First-principles data

crystal & space group & system & theory & result & expt. \\
\hline
rhombohedral Pb$_{3}$Mg$_{2}$Se$_{5}$ & R$\bar{3}$m & biaxially strained by +1% in the (11$\bar{2}$0) plane & HSE06 & relative change in the (11$\bar{2}$0) interplanar spacing -0.861 % & - \\
tetragonal Pd$_{2}$NiSn & P4/mmm & - & PET-OMat-S (machine-learned potential) & single-crystal elastic constant C44 67.38 GPa; Poisson's ratio (Hill) 0.329; polycrystalline longitudinal sound velocity 4.649 km/s; isotropic aggregate V$_{S}$ 2.347 km/s; θ$_{D}$ from the mean sound velocity 315.1 K & - \\
Cd2SSe & Fddd & - & HSE06 & calculated bandgap energy 0.67 eV & - \\
tetragonal cadmium gallium oxide & P$\bar{4}$2m & - & RPA@r²SCAN & enthalpy of formation -1.79 eV atom⁻¹ & CdGa2O4 (cubic): formation enthalpy = -1355.6 kJ/mol, or -2.0071 eV/atom (298 K) \\
CrHfCN & P21/c & - & r²SCAN & net magnetization 0.69 μB/atom & - \\
tetragonal zinc orthosilicate & I4/mmm & - & PBEsol & V/N 9.3 Å3/atom & Zn2SiO4 (R-3): volume = 12.46 Å³/atom (diffraction) \\
monoclinic manganese(II) carbonate & P2/c & ↑↑↓ & PBEsol & average distance from each atom to its closest neighbor 1.461 Å & - \\
CaAgAs & P-6m2 & - & RPA@r²SCAN & enthalpy of formation -0.70 eV atom⁻¹ & - \\